Simulation summary

At the DFT (PBE) level, TiVMnCo (P4mm) shows a V/N of 12.5 Å³ per atom. At the r2SCAN meta-GGA level, Mg3Cd2BeZn2S8 (#35) shows a V/N of 21.3 Å³ per atom. According to PBE+U, K2NiF6 (#225) has a V/N of 15.6 Å³ per atom. At the PET-OMat-S (machine-learned potential) level, Fe2MnPtNi4 (#25) shows a V/N of 12.1 Å³ per atom. According to r2SCAN meta-GGA, SrPd2Ge2 (#139) has a V/N of 19.9 Å³ per atom. According to PET-MAD-S 1.6 (machine-learned potential), Ge2CSi5 (#6) has a V/N of 17.9 Å³ per atom. At the r2SCAN meta-GGA level, Al2Ga2PAs2Sb (#3) shows a V/N of 23.7 Å³ per atom. At the r2SCAN meta-GGA level, Nb4CN3 (Pm-3m) shows a V/N of 10.9 Å³ per atom. According to PET-OMat-S (machine-learned potential), Cd2MgSeTe2 (#156) has a V/N of 33.4 Å³ per atom. At the PET-OMAD-S (machine-learned potential) level, CaMgF4 (#123) shows a V/N of 11.6 Å³ per atom. According to LAK, Cs2AgSbI6 (P4/mmm) has a V/N of 46.3 Å³ per atom. According to LAK, Mg3Cd3Se5S (#157) has a V/N of 27.8 Å³ per atom. Experiment gives Hg2OI (C2/c) a volume of 25.21 Å³/atom (diffraction). According to PBE+D3(BJ), aurivilliusite (Hg2OI) has a V/N of 25.9 Å³ per atom. At the optB88-vdW level, WSTe (#6) shows a V/N of 23.2 Å³ per atom. Experimentally, AgGaSe2 (I-42d) has a volume of 24.26 Å³/atom (diffraction). At the vdW-DF-C09 level, chalcopyrite AgGaSe2 shows a V/N of 25.3 Å³ per atom. In the lab, RbH (Fm-3m) shows a volume of 27.50 Å³/atom (diffraction). According to optB86b-vdW, rock-salt RbH (Fm-3m) has a V/N of 26.2 Å³ per atom. According to DFT (PBE), In6AsSb5 (#8) has a V/N of 35.3 Å³ per atom. According to MACE-MPA-0 (machine-learned potential), NaLiNb2O6 (#146) has a V/N of 12.6 Å³ per atom. According to PET-OMat-S (machine-learned potential), TaWN2 (Imm2) has a V/N of 10.7 Å³ per atom. At the MACE-MPA-0 (machine-learned potential) level, cubic Cs2SnBr6 shows a V/N of 39.5 Å³ per atom. When AuGa (Pnma) is measured, the volume is 17.14 Å³/atom (diffraction). According to r2SCAN meta-GGA, AuGa (#62) has a V/N of 17.7 Å³ per atom. At the DFT-LDA level, CdAs (#61) shows a V/N of 22.9 Å³ per atom. Experimentally, PdSn4 (Ccce) has a volume of 23.55 Å³/atom (diffraction). According to PET-OMAD-S (machine-learned potential), PdSn4 (#68) has a V/N of 23.5 Å³ per atom. In the lab, InAs (F-43m) shows a volume of 27.79 Å³/atom (diffraction). According to DFT (PBE), InAs has a V/N of 29.6 Å³ per atom. At the SevenNet-0 (machine-learned potential) level, TaMoN2 (#164) shows a V/N of 10.6 Å³ per atom. According to DFT (PBEsol), TaNb5O15 (#1) has a V/N of 12.7 Å³ per atom. According to SevenNet-l3i5 (machine-learned potential), SrCoNiAs2 (I-4m2) has a V/N of 18.2 Å³ per atom. At the SevenNet-l3i5 (machine-learned potential) level, HgZnSe2O8 (#6) shows a V/N of 13.9 Å³ per atom. Measurements on Nb2Se3 (P21/m) find a volume of 20.02 Å³/atom (diffraction). According to PET-MAD-S 1.6 (machine-learned potential), Nb2Se3 (#11) has a V/N of 20.9 Å³ per atom. At the DFT (PBEsol) level, Zn3HgTe4 (#215) shows a V/N of 29.5 Å³ per atom. According to MACE-MPA-0 (machine-learned potential), Mg3Si2GeN3P3 (#157) has a V/N of 15.8 Å³ per atom. Measurements on In2O3 (R-3c) find a volume of 12.61 Å³/atom (diffraction). At the r2SCAN meta-GGA level, In2O3 (C2/m) shows a V/N of 13.3 Å³ per atom.